Computed values

GGA-PBEsol predicts that PbHfO2S [P4/mmm] (at 10 GPa) has a calculated band gap of 1.2 eV. DFT-LDA predicts that CoRuAl intermetallic [F-43m, #216] (fixed CoCuAl cell) has a calculated band gap of 0.0 eV. HSE06@PBE predicts that a 2D form of SnCdS2 (tin cadmium sulfide) has a calculated smallest direct gap of 2.788 eV. PBE+D3(BJ) predicts that CdHgI4 (cadmium mercury iodide) [P-4m2, #115] has an elastic constant C13 of 10.62 GPa, an elastic constant C33 of 15.16 GPa and an elastic constant C44 of 6.90 GPa. GGA-PBE gives CdHgSTe [P4/mmm, #123] (P = 3 GPa) a density of states within about 0.2 eV of the Fermi level of 0.285 states/eV per atom and a mean Fermi velocity of 7.228 10⁵ m/s. GGA-PBE gives Hf4CN3 [Cmmm, #65] ((001) plane strained biaxially by -1%) a density of states within about 0.2 eV of the Fermi level of 0.267 states/eV per atom, an energy relative to the unstrained cell of 3.996 meV/atom and a mean in-plane stress, positive in tension of -5.454 GPa. GFN1-xTB (tight binding) predicts that Si3GeSn2 [Imm2, #44] (uniaxial strain ∥ [010]: -2%) has a volume of 25 Å³ per atom. AM05 predicts that InPbSi (indium lead silicide) [P63/mmc, #194] has a density of states within about 0.2 eV of the Fermi level of 0.543 states/eV per atom. non-SCC DFTB+LJ (tight binding) gives a 2D form of MoS2 (molybdenum sulfide) (biaxially strained in plane by +1.5%) a lowest optical phonon at the zone centre (negative if imaginary) of 480.6 cm⁻¹. PET-OMAD-S (machine-learned potential) predicts that a 2D form of NbSSe (biaxially strained in plane by -0.75%) (remark: without LO-TO splitting) has a highest zone-center phonon frequency of 363 cm⁻¹. MACE-MPA-0 (machine-learned potential) gives cubic BaTiO3 [Pm-3m] (at 4 GPa) a lowest optical phonon at the zone centre (negative if imaginary) of -192.2 cm⁻¹. GGA-PBE predicts that TiWO5 [Pmn21] has a calculated band gap of 1.2 eV. r²SCAN gives HfSnGe4Si2O16 [Cm] (-2% biaxial strain in the (100) plane) a longest distance from Ge to its first shell of neighbours of 1.926 Å and a strain normal to the (100) plane of 1.549 %. DFT-LDA gives Y6PbSn intermetallic [P4/mmm, #123] a formation energy of -0.4 eV per atom. PBE+rVV10L gives Mn6IrCoN2 [Fm-3m] a net magnetic moment of 0.9 μB per atom. r²SCAN+rVV10 predicts that PbHgSe2 [P-6m2] has a formation energy of -0.2 eV per atom. GGA-PBEsol predicts that a 2D form of GaSBr (biaxially strained in plane by +1%) has a mean distance to the nearest neighbour of 2.447 Å, a height between the outermost atoms of 5.511 Å, a shortest distance from Ga to its first shell of neighbours of 2.395 Å and a longest distance from Ga to its first shell of neighbours of 2.551 Å. DFT-LDA predicts that IrPt2NiSi4 (iridium platinum nickel silicide) [Pm, #6] ((100) plane strained biaxially by +3%) has a longest distance from Ni to its first shell of neighbours of 2.994 Å and a strain normal to the (100) plane of -2.193 %. GGA-PBEsol predicts that Ga3AlN2P2 [P3m1] (+1% biaxial strain in the (11-20) plane) has a strain normal to the (11-20) plane of -0.831 %. PET-OMAD-S (machine-learned potential) predicts that HfSnS4 (hafnium tin sulfide) [Cmmm, #65] (uniaxial strain ∥ [100]: +0.75%) has a volume of 23 Å³ per atom. PBE+D3(BJ) predicts that Sb2Te3 [R-3m, #166] has a bulk modulus of 41 GPa. In the lab, it shows a bulk modulus of 30.2 GPa (powder, high-pressure X-ray diffraction). rev-vdW-DF2 predicts that 1T-TiSSe has an elastic constant C13 of 12.47 GPa, an elastic constant C33 of 44.54 GPa, an elastic constant C44 of 15.31 GPa and a Poisson's ratio (Hill average) of 0.214. r²SCAN+rVV10 gives Fe5Co3 [Im-3m] a density of states within about 0.2 eV of the Fermi level of 0.234 states/eV per atom, a spin polarisation near the Fermi level of 11.87 % and a largest spin moment on one atom of 2.852 μB. LAK predicts that In3Ga2AlN6 (indium gallium aluminum nitride) [P3m1, #156] has a calculated band gap of 0.9 eV. r²SCAN predicts that a 2D form of GeBi2Te4 (biaxially strained in plane by +3%) (remark: doubtful) has an ionization potential of 4.9 eV. GGA-PBE predicts that VWCr2N2 [P4mm] (remark: doubtful) has a density of 9.864 g/cm³, a mean distance to the nearest neighbour of 2.019 Å, a lattice constant a of 2.928 Å, a lattice constant c of 7.204 Å and a mean distance from the V site to its 5 nearest neighbours of 2.115 Å. PBE+D3 gives In2SeS [P-6m2, #187] a hole mass (harmonic mean over directions) of 0.171 m_e, a shear modulus (Hill average) of 15.02 GPa, a Young's modulus (Hill average) of 38.59 GPa, an elastic constant C11 of 66.87 GPa and an elastic constant C12 of 22.55 GPa. optB88-vdW predicts that ZrTiO4 (zirconium titanium oxide) [Cmmm, #65] (under biaxial strain of -2.4% in the (100) plane, other dimensions fixed) has an energy relative to the unstrained cell of 24.96 meV/atom and a mean in-plane stress, positive in tension of -14.98 GPa. GGA-PBE predicts that HfTaV4N6 [P3m1] (-2.4% biaxial strain in the (10-10) plane) has a calculated band gap of 0.0 eV. GGA-PBEsol gives KLaZrNbO6 [F-43m, #216] (P = 2.5 GPa) a density of states within about 0.2 eV of the Fermi level of 0.237 states/eV per atom. HSE predicts that a 2D form of SnSSe has an ionization potential of 6.7 eV. r²SCAN+SOC gives Ti3TaSi8 [Cm] (+3.6% uniaxial strain along [010]) a density of states within about 0.4 eV of the Fermi level of 0.304 states/eV per atom.